Computed values

Formula  Symmetry  Case  Method  Remark  Result  experiment
In2AlBAs4  Amm2  -  DFT (PBEsol)  -  lowest q = 0 optical phonon frequency ν$_{opt}$ (minus sign if imaginary) 41.35 cm⁻¹  -
Mg3TiAg4  P4/mmm  -  DFT (r2SCAN)  -  electron-phonon resistivity at 300 K 19.4 μΩ-cm  -
Nb$_{6}$ReAl  Pm-3, #200  -  DFT (PBEsol)  -  enthalpy of formation -0.21 eV/atom  -
Ti4RuPd  P4/mmm  -  optPBE-vdW  -  electronic density of states near the Fermi level (within about 0.2 eV) 0.736 states/eV per atom  -
ZrV$_{2}$S$_{4}$Se$_{2}$  P-3m1, #164  -0.75% biaxial strain in the (0001) plane  r2SCAN+rVV10  -  magnetization M 0.23 μB per atom  -
LaCr$_{2}$SiGeC  P4mm, #99  -  rev-vdW-DF2  doubtful: it includes the strain energy of another functional's geometry  LaCr$_{2}$Si$_{2}$C–LaCr$_{2}$Ge$_{2}$C mixing energy (P4/mmm endmembers as reference) 10.38 meV atom⁻¹  -
InGa$_{2}$As$_{2}$Sb  Cm, #8  -  DFT (r2SCAN)  -  average distance d$_{avg}$ from Ga to the 4 nearest atoms 2.554 Å  -
Zn$_{4}$OTeS$_{2}$  P-42m, #111  -  DFT (r2SCAN)  -  Zn$_{4}$OS$_{3}$–Zn$_{4}$OTe$_{3}$ mixing energy (P-43m endmembers as reference) 48.85 meV atom⁻¹  -
ZnGa$_{2}$S$_{2}$Te$_{2}$  P1, #1  -  PET-MAD-S 1.6+D3(BJ) (machine-learned potential)  -  enthalpy of formation -0.69 eV/atom  -
ordered LiGaS$_{1.5}$Se$_{0.5}$  C2, #5  +2.25% shear strain between [001] and [010]  DFT (PBEsol)  -  total energy per atom referenced to zero strain 0.725 meV atom⁻¹; stress in shear 0.505 GPa  -
VAuGa  P-62m, #189  on the lattice of VIrGa  PBEsol+DMFT  -  largest paramagnetic-state d-shell local moment at long times 1.612 μB; largest instantaneous d-electron local moment 2.438 μB; quasiparticle mass enhancement factor m*/m$_{b}$ 2.692  -
MgTi$_{3}$N  Pm-3m, #221  on the lattice of MgZr3N  DFT (r2SCAN)  -  electronic density of states near the Fermi level (within about 0.2 eV) 0.925 states/eV per atom  -
Ir4In4AlB  C2/m  -  N12  doubtful: the cell and its end members may not have kept one structure  Ir$_{2}$In$_{2}$B–Ir$_{2}$In$_{2}$Al mixing energy (Immm endmembers as reference) -23.09 meV atom⁻¹  -
Au$_{2}$PdIn  I-4m2, #119  -  LDA (VWN)  doubtful  average Fermi velocity 8.486 10⁵ m/s  -
ZrSSe  P3m1  +3% biaxial strain in the (0001) plane  PBEsol on HSE06 bands+SOC  -  μ$_{n}$ (directional avg., T = 300 K) 14.04 cm²/(V s); electron mobility μ$_{n}$ (avg. in strained plane, T = 300 K) 18.77 cm²/(V s); electron drift mobility at 300 K, perpendicular to the strain plane 4.581 cm²/(V s); hole mobility μ$_{h}$ at 300 K (averaged over directions) 31.83 cm²/(V s); mean mobility of holes parallel to the strained plane at 300 K 18.83 cm²/(V s); μ$_{p}$ normal to the strained plane at 300 K 57.83 cm²/(V s)  -
Hf$_{2}$Mn$_{3}$Ir  R-3m, #166  -2% biaxial strain in the (11-20) plane  DFT (r2SCAN)  not the ground state  lowest q = 0 optical phonon frequency ν$_{opt}$ (minus sign if imaginary) 104.1 cm⁻¹  -
ordered Cd$_{0.25}$Mg$_{0.75}$O  R-3m, #166  -  DD-RSH-CAM  -  calculated direct gap E$_{g}$,dir 5.623 eV  -
Cu$_{2}$GaBTe$_{2}$Se$_{2}$  C2, #5  -  DFT (PBEsol)  doubtful  ε$_{∞}$ (isotropic average) 12.36; direction-averaged n(0) 3.516  -
Rb$_{3}$BAs$_{2}$  C2/c, #15  -  hybrid DFT (HSE06)  -  calculated direct gap E$_{g}$,dir 2.368 eV  -
Cu$_{2}$CdSiS$_{4}$  Pmn2$_{1}$, #31  at 5 GPa  DD-r2SCANH  -  calculated VBM–CBM gap 2.75 eV  Cu2CdSiS4 (orthorhombic, Pmn21) at ambient pressure: band gap = 2.45 eV
CdZn4S4Se  Imm2  -  DFT (PBEsol)  -  atomic volume 20.8 Å3/atom  -
RbAlAsH  P3m1, #156  -  PET-OMat-S (machine-learned potential)  -  atomic volume 23.7 Å3/atom  -
LuAuOS  Cmme  -  MACE-MPA-0+D3(BJ) (machine-learned potential)  without LO-TO splitting  top zone-centre optical mode 481 cm⁻¹  -
beta-V$_{2}$O$_{5}$  -  +1.2% biaxial strain in the (001) plane  DFT (LDA)  -  calculated direct gap E$_{g}$,dir 1.681 eV  unstrained V2O5 (Pmmn): smallest direct gap = 2.3 eV (powder, diffuse reflectance)